First-principles data

| formula | symmetry | system | method | remark | result | experiment |
|---|---|---|---|---|---|---|
| ordered Ge0.5Si2.5N4 | Pm | C atom occupying a N lattice site (site 8 of 8), on 1 of 24 sublattice sites | HSE06 | - | theoretical widest gap in the density of states around E_F 3.041 eV; theoretical occupied-unoccupied gap 2.195 eV; M_tot per cell 1 μ_B; maximum local spin moment 0.402 μ_B | - |
| ordered GeTe0.25Se0.75 | R3m | - | PBE | - | ΔE_f -0.2 eV per atom | - |
| aluminum orthotantalate | - | (001) surface slab, ≈10 Å thick, O → Se substitution at the outermost O sites | HSEsol | - | theoretical VBM–CBM gap 1.9 eV | - |
| In4GaBAl2Sb8 | Cm | - | PBE | - | volume 32 Å^3/atom | - |
| ordered NbAs0.5P0.5(010) surface | Pc | 14.3 Å slab | r²SCAN | - | conduction band minimum below the vacuum level 4.0 eV | - |
| ordered Cd0.5Zn0.5Te | P3m1 | - | r²SCAN | - | volume 32 Å^3/atom | - |
| Ru2GaAl | P4/mmm | - | PET-OMAD-S (machine-learned potential) | - | lowest ω_opt(Γ) (< 0 if imaginary) 134.9 cm-1 | - |
| ordered Sn0.25Ge0.75O | - | two-dimensional (2D) nanosheet | PBEsol | doubtful | conduction band minimum below the vacuum level 3.1 eV | - |
| barium metatitanate | Pm | neutral vacant O site (next to 2 Ti), 30-atom host supercell, chemical potentials taken from the elemental phases | PBEsol | - | defect formation enthalpy ΔH_f 5.4 eV | - |
| WMo2TaN4 | P-6m2 | Sn atom occupying a Mo lattice site, on 1 of 8 sublattice sites | PBEsol | doubtful | ΔE_sub 3.9 eV | - |
| GeSi3 | P3m1 | Mg substituting for Si (next to 1 Ge and 3 Si), 1 in 27 | MS2 | doubtful: it includes the strain energy of another functional's geometry | ΔE_sub 2.3 eV | - |
| hcp Co | P63/mmc | Zn substituting for Co, 2.78% Zn | PBEsol | - | mean density of states in a window of roughly ±0.4 eV centred on E_F 0.962 states/eV per atom; spin polarization near E_F -49.22 %; M_tot per cell 55 μ_B; maximum local spin moment 1.666 μ_B | - |
| α-gallium sesquioxide(0001) surface | R-3c | 9.1 Å slab | LDA | - | conduction band minimum below the vacuum level 4.6 eV | Ga2O3 (β): electron affinity = 4 eV (bulk) |
| SnGe3 | Cm | neutral Sn-on-Ge antisite (site 2 of 9), 24-atom cell, Sn-rich | PET-OMat-S (machine-learned potential) | - | defect formation enthalpy ΔH_f 0.1 eV | - |
| ordered Sn0.5Si0.5Pb | P3m1 | - | LAK | - | volume 37 Å^3/atom | - |
| CuPt-type In0.5Ga0.5P(11-20) surface | - | 6.0 Å slab | PBEsol | - | theoretical VBM–CBM gap 0.4 eV | bulk In0.5Ga0.5P (CuPt-ordered, R3m): band gap = 1.85 eV (298 K, ordered alloy, smallest gap observed) |
| Zn3SSeTe(11-20) surface | P3m1 | 6.1 Å slab | PBE | - | surface energy 0.3 J/m² | - |
| alpha-quartz silicon(IV) oxide | P3_121 | - | non-SCC DFTB (tight binding) | - | volume 12 Å^3/atom | volume = 12.56 Å³/atom (diffraction) |
| Zn2HfGeO6 | R3 | - | PBEsol | - | static relative permittivity 24 | - |
| GeBi2SeTe3 | R3m | - | LAK | - | theoretical VBM–CBM gap 0.5 eV | - |
| lithium iron arsenide | P4/nmm | neutral vacant Fe site, 24-atom host supercell, chemical potentials taken from the elemental phases | WC | doubtful: it includes the strain energy of another functional's geometry | defect formation enthalpy ΔH_f 0.9 eV | - |
| SrHg2Si2 | Imm2 | at a (001) biaxial strain of -1.2%, indices referred to the ordered structure's axes | WC | - | mean density of states in a window of roughly ±0.4 eV centred on E_F 0.311 states/eV per atom | - |
| Cs2Ag2TiTe4 | P42/mcm | - | r²SCAN | - | ΔE_f -0.9 eV per atom | - |
| marcasite ferrous disulfide(001) surface | Pnnm | 5.1 Å slab | PBE | doubtful | surface energy 1.3 J/m² | - |
| ordered TiSi0.5Ge0.5(11-20) surface | P-6m2 | 5.2 Å slab | PBEsol | - | average nearest-neighbour interatomic distance 2.512 Å; height difference between the highest and lowest nuclei in the film 3.939 Å; separation of the closest pair of atoms 2.496 Å | - |
| S-phase MgCuAl2(001) surface | - | 7.0 Å slab | r²SCAN | - | surface energy 1.6 J/m² | - |
| L12 MnPt3(111) surface | - | 4.5 Å slab | PBE | - | WF 5.2 eV | - |
| niobium(IV) selenide | P6_3/mmc | two-dimensional (2D) nanosheet, number of layers: 2 | rev-vdW-DF2 | - | mean density of states in a window of roughly ±0.2 eV centred on E_F 0.898 states/eV per atom | - |
| ordered Hf0.5Ti0.5O2 | P2_1 | - | r2SCANh | - | theoretical VBM–CBM gap 3.7 eV | Hf0.5Ti0.5O2 (orthorhombic, Pbcn): optical gap = 3.42 eV (film, as deposited, indirect allowed transition, XPS Hf:Ti 0.48:0.52, optical absorption) |
| BaLi2GeSe4 | I-42m | - | PBEsol | - | hole eff. mass (directional harmonic avg.) 0.667 m0; shear modulus (VRH average) 18.62 GPa; Hill-averaged Young's modulus 47.72 GPa; max. Γ phonon freq. (computed cell) 317.9 cm-1; ν_H 0.281; longitudinal sound velocity v_l (polycrystalline) 3.689 km s⁻¹ | - |
| hexagonal ferrous telluride(10-10) surface | P6_3/mmc | 14.3 Å slab | LDA | - | mean density of states in a window of roughly ±0.2 eV centred on E_F 1.191 states/eV per atom; spin polarization near E_F -41.17 %; maximum local spin moment 2.411 μ_B | - |
| MgGeN2 | P3m1 | (11-20) surface, 6.4 Å film | HSE06@PBE | - | theoretical E_g (direct) 2.335 eV | MgGeN2 (Pna21): band gap = 4.28 eV (film, optical transmittance) |